[r2SCAN] orthorhombic HgAuW₂Nb₄ in Pmma: atomic volume = 18 A^3/atom
[r²SCAN+rVV10] PbZn8Sn3O16 in P2: atomic volume = 12 A^3/atom
[PBEsol] orthorhombic Ti₃B₄ in Immm: atomic volume = 10 A^3/atom
[r²SCAN+rVV10] Pr2Os2I in P63/mmc: atomic volume = 28 A^3/atom
[r²SCANh] triclinic OsTi₈Si₁₅O₄₈ in P1: atomic volume = 12 A^3/atom
[r2SCAN] tetragonal ordered Hf₀.₅Ti₀.₅Pd in I4/mmm: atomic volume = 17 A^3/atom
[r2SCAN] orthorhombic PbTlTi in Fddd: atomic volume = 24 A^3/atom
[r2SCAN] cubic Ti₃AlSr₄O₁₂ in Im3̄m: atomic volume = 12 A^3/atom
[r2SCAN] Pt3Cu4Zn in P63/mmc: atomic volume = 13 A^3/atom
[r²SCAN+U] tetragonal TcCuO₄ in I4₁/a: atomic volume = 14 A^3/atom
[r²SCAN+rVV10] Dion–Jacobson Ta₃Ba₂CsO₁₀: atomic volume = 15 A^3/atom
[r2SCAN] tetragonal ZnBePo₂ in I4̄2d: atomic volume = 28 A^3/atom
[r2SCAN] monoclinic NbRbO₃ in P2/c: atomic volume = 17 A^3/atom [experimental value: NbRbO3 (P-1): volume 17.27 Å³/atom (diffraction)]
[r²SCAN+rVV10] tetragonal Ag₂Sm₅Sb in I4/mcm: atomic volume = 28 A^3/atom
[r2SCAN] AuGeTeO6 in C2: atomic volume = 12 A^3/atom
[r2SCAN] rhombohedral Sc₁₅BaS₁₆ in R3̄m, no spin: atomic volume = 18 A^3/atom
[r2SCAN] Fe9Ni8Te4 in P4/m: atomic volume = 15 A^3/atom
[r2SCAN] rhombohedral MoB₂: atomic volume = 9 A^3/atom [experimental value: MoB2 (P6/mmm): volume 8.27 Å³/atom (diffraction)]
[r2SCAN] CmSiO4 in I41/amd: atomic volume = 13 A^3/atom
[r²SCAN+rVV10] Ge4Te3Se4 in P-1, no spin: atomic volume = 29 A^3/atom
[HSE06] Bi3SbO8 in P-1: atomic volume = 14 A^3/atom
[r2SCAN] triclinic Cs₄BeGa₃Ti₃O₁₆As in P1: atomic volume = 18 A^3/atom
[r²SCAN+U] monoclinic CoBiO₄ in P2/c: atomic volume = 11 A^3/atom
[HSE06+D3] orthorhombic ThPbO₄ in Pca2₁: atomic volume = 14 A^3/atom
[r²SCAN+rVV10] monoclinic Bi₇Na₃K₃Te₁₄ in Pm: atomic volume = 35 A^3/atom
[r²SCAN+rVV10] rhombohedral In₂Se₃ in R3m: atomic volume = 27 A^3/atom [experimental value: volume 27.25 Å³/atom (diffraction)]
[r2SCAN] V3AgZn2 in Cmme, no spin: atomic volume = 14 A^3/atom
[r²SCAN+U+rVV10] TaVO5 in C2/c: atomic volume = 14 A^3/atom [experimental value: TaVO5 (Pnma): volume 16.19 Å³/atom (diffraction)]
[r²SCAN+U] monoclinic Ni₂Te₃O₈ in C2/c: atomic volume = 14 A^3/atom
[r2SCAN] rhombohedral ZnRa₂TeO₆ in R3̄m: atomic volume = 15 A^3/atom
[HSE06] monoclinic V₄HfO₁₂ in P2₁: atomic volume = 19 A^3/atom
[r2SCAN] tetragonal Mo₂WN₃ in P4/mmm: atomic volume = 11 A^3/atom